Calculations on the Ca-Mg-Cu compound CaMg2Cu2 [C2/m, no. 12] with rev-vdW-DF2 (remark: doubtful: it includes the strain energy of another functional's geometry) yield a formation energy per atom of -0.11 eV/atom.

Calculations on a neutral Te vacancy in a sheet of PtTeCl2 (32-atom cell) with r2SCAN+D3(BJ)-ATM (remark: doubtful) yield an E_vac − E_VBM of 6.95 eV.

With r2SCAN meta-GGA, we obtain for SnHfSe2Te2 [C2/m, no. 12] (remark: doubtful: it includes the strain energy of another functional's geometry) a formation energy per atom of -0.72 eV/atom.

With DD-r2SCANH+SOC, we obtain for Ir substituting for Ga in wolframite-type GaTaO4 [P2/c] (12.5% Ir) a theoretical max. energy gap near E_F of 3.849 eV and a theoretical energy gap between occupied and unoccupied states of 3.849 eV. In the lab, undoped GaTaO4 (P2/c) shows a band gap of 4.61 eV (powder, diffuse reflectance).

Calculations on the V_{Sn}^× defect (site 3 of 4) in Mg-La-Sn compound MgLa2Sn9 [P4/mmm, no. 123] (supercell of 24 atoms) with r2SCAN meta-GGA yield a mean outward displacement of first-shell atoms from the defect site of -0.021 angstrom and a largest displacement of a host atom of 0.114 angstrom.

With HSE06 hybrid DFT, we obtain for a (11-20)-oriented hexagonal Gd2O3 surface (slab thickness = 3.7 Å) a max. atomic spin moment m_s of 6.881 μ_B.

Calculations on the (100) surface of V2Ni3 [Cmcm] (6.3 Å film) with r2SCAN meta-GGA yield a ⟨d_NN⟩ of 2.433 angstrom, a film thickness measured between the outermost atomic centers of 5.037 angstrom and a minimum distance between any two atoms of 2.424 angstrom.

Calculations on a (11-20)-oriented film of strontium bismuth iodide Sr2BiI (roughly 10 angstroms thick, using the ordered phase's crystallographic axes, outermost bismuth atoms replaced by phosphorus) with HSE06 hybrid DFT yield an electron affinity χ of 1.99 eV.

With N12, we obtain for Na3AsS4 [Pmn21] a formation energy per atom of -0.67 eV/atom.

Calculations on the Sc_{Fe} defect in R-phase FeBiO3 (1 in every 8 substituted) with HSE06 hybrid DFT yield a theoretical max. energy gap near E_F of 3.490 eV, a theoretical energy gap between occupied and unoccupied states of 3.490 eV, a net spin magnetisation per cell of 5 μ_B and a max. atomic spin moment m_s of 4.080 μ_B.

With r2SCAN meta-GGA, we obtain for the V_{Cu}^× defect (site 4 of 4) in hexagonal Cu3P (24-atom cell, P-rich growth conditions) a defect formation enthalpy ΔH_f of -0.38 eV.

Calculations on the Ga_{In} defect (next to 1 As and 3 Sb) in AlIn3As2Sb2 [R3m, no. 160] (1 in every 12 substituted) with DFT (PBEsol) yield a substitution energy E_sub of -0.26 eV.

Calculations on the Br_{Pt} defect in platinum nitride PtN2 [Pa-3, no. 205] (1 in every 8 substituted) with r2SCAN meta-GGA yield a length of lattice vector a of 4.901 angstrom, a ⟨d_NN⟩ (dopant site, 6-fold coordination) of 2.283 angstrom and a relative variation of the volume per atom of 4.579 %.

With r2SCAN meta-GGA, we obtain for the W_{Si} defect (next to 6 Co and 3 Ti) in titanium cobalt silicide TiCoSi [P31m, no. 157] (1 in every 9 substituted) a near-Fermi-level density of states (DOS, window half-width ≈ 0.4 eV) of 0.702 states/eV per atom.

Calculations on the V_{Ta}^× defect (site 1 of 2) in Ta-Sn compound Ta3Sn [P4/mmm, no. 123] (32-atom cell, Sn-rich growth conditions) with r2SCAN meta-GGA yield a defect formation enthalpy ΔH_f of 2.38 eV.

With r2SCAN meta-GGA, we obtain for the Al_{Ga}^× defect (site 2 of 4) in Al4Ga4P7As [P1, no. 1] (supercell of 32 atoms) a theoretical max. energy gap near E_F of 1.778 eV and a theoretical energy gap between occupied and unoccupied states of 1.778 eV.